Calculated properties

orthorhombic BiMg$_{2}$VO$_{6}$ (Pnma)
functional: B3LYP
formation energy: -2.5 eV/atom

stannite Cu$_{2}$ZnGeSe$_{4}$ (I$\bar{4}$2m)
functional: HSEsol
formation energy: -0.5 eV/atom

tetragonal LaCuOTe (P4/nmm)
functional: HSE06, corrected for spin-orbit coupling
formation energy: -2.1 eV/atom

cubic NaClO$_{3}$
functional: BEEF-vdW, with its ensemble's spread
formation energy: -0.7 eV/atom
experiment: formation enthalpy = -365.8 kJ/mol, or -0.7583 eV/atom (cubic)

rock-salt AgBr (Fm$\bar{3}$m)
functional: PBEsol
formation energy: -0.3 eV/atom
experiment: formation enthalpy = -101 kJ/mol (298 K)

tetragonal GeO$_{2}$
functional: PBE0
formation energy: -1.7 eV/atom
experiment: formation enthalpy = -580 kJ/mol, or -2 eV/atom (α, tetragonal)

BaTm2ZnO5 (Pnma)
functional: PBE+D3
formation energy: -3.0 eV/atom

CsCl-type IrAl
functional: r²SCAN+rVV10
formation energy: -1.0 eV/atom
experiment: formation enthalpy = -185.5 kJ/mol (powder, direct synthesis calorimetry)

tetragonal LaAu$_{2}$Ge$_{2}$ (I4/mmm)
functional: revTPSS
formation energy: -0.7 eV/atom

SrMgF4 (P21)
functional: r²SCAN+D4
formation energy: -4.0 eV/atom

Th3P4-type La$_{3}$Te$_{4}$
functional: B3LYP
formation energy: -1.8 eV/atom

spodumene (LiAlSi$_{2}$O$_{6}$)
functional: optB88-vdW
formation energy: -3.0 eV/atom
experiment: formation enthalpy = -729.4 kcal/mol (α-spodumene)

Heusler Rh2MnSn (Fm-3m)
functional: HSE06
formation energy: -0.8 eV/atom

FeB-type YPt (Pnma)
functional: HSE06, corrected for spin-orbit coupling
formation energy: -1.3 eV/atom
experiment: formation enthalpy = -208 kJ/mol, or -1.078 eV/atom (powder, direct synthesis calorimetry at 1473 K)

L12 ZrRh$_{3}$ (Pm$\bar{3}$m)
functional: vdW-DF2
formation energy: -0.7 eV/atom

D022 NbAl3 (I4/mmm)
functional: PET-OMat (a learned potential that was trained on PBE), at its own relaxed structure and not DFT's
formation energy: -0.4 eV/atom

monoclinic Na$_{2}$In$_{2}$GeS$_{6}$ (Cc)
functional: revPBE+D3
formation energy: -0.8 eV/atom

orthorhombic Ba$_{2}$BiInSe$_{5}$ (Cmc2$_{1}$)
functional: revPBE+D3
formation energy: -1.3 eV/atom

orthorhombic BeBr$_{2}$ (Ibam)
functional: revPBE
remark: it relaxed far from the starting structure
formation energy: -1.1 eV/atom
experiment: formation enthalpy = -369.9 kJ/mol, or -1.278 eV/atom (298 K)

L12 TmIn$_{3}$, on the r2SCAN structure
functional: RPA
remark: from fcc In
formation energy: -0.4 eV/atom

hexagonal LaBr$_{3}$ (P6$_{3}$/m)
functional: RPBE
remark: it relaxed far from the starting structure
formation energy: -2.0 eV/atom
experiment: formation enthalpy = -907.2 kJ/mol

inverse spinel NiFe2O4 (Imma)
functional: optB88-vdW
formation energy: -1.4 eV/atom
experiment: NiFe2O4 (trevorite, Fd-3m): formation enthalpy = -1070.5 kJ/mol (298 K)

post-perovskite CaPtO$_{3}$
functional: rVV10
formation energy: -1.8 eV/atom

clinopyroxene LiCrGe$_{2}$O$_{6}$ (P2$_{1}$/c)
functional: revPBE
formation energy: -1.7 eV/atom